compound & symmetry & case & method & remark & result & measured \\
\hline
BeZn4S5 & I-4m2 & -1.2% biaxial strain in the (001) plane & HISS & - & lowest q = 0 optical phonon frequency ν_opt (minus sign if imaginary) 74.85 cm⁻¹ & - \\
Heusler Co2MnGa & Fm-3m, no. 225 & - & rev-vdW-DF2 & without LO-TO splitting & highest phonon wavenumber at q = 0 (without LO–TO splitting) 262 cm⁻¹ & Co2MnGa (Fm-3m): highest zone-centre phonon 260 cm⁻¹ (film, room-temperature infrared reflectance and transmittance) \\
Ba3SrBi2O & Immm & - & PBEsol+D3 & - & polycrystalline transverse sound velocity 1.820 km s⁻¹; Debye characteristic temperature from elastic data 186.2 K & - \\
FeRu3Ga12 & Amm2, no. 38 & - & PET-OMat-S+D3(BJ) (machine-learned potential) & - & cell volume per atom 17.1 Å³ per atom & - \\
PdAlSn & F-43m & - & RPA@r2SCAN & - & formation energy per atom -0.53 eV per atom & - \\
YHBrI & P63mc & - & rev-vdW-DF2 & - & cell volume per atom 24.2 Å³ per atom & - \\
Sr2MnSnO6 & I4/m, no. 87 & ε_biax = -2.4% in the (001) plane & PET-OMat-S (machine-learned potential) & - & cell volume per atom 12.2 Å³ per atom & - \\
Mg4PdTl & I422, no. 97 & - & DFT (LDA) & - & bulk elastic modulus 61 GPa & - \\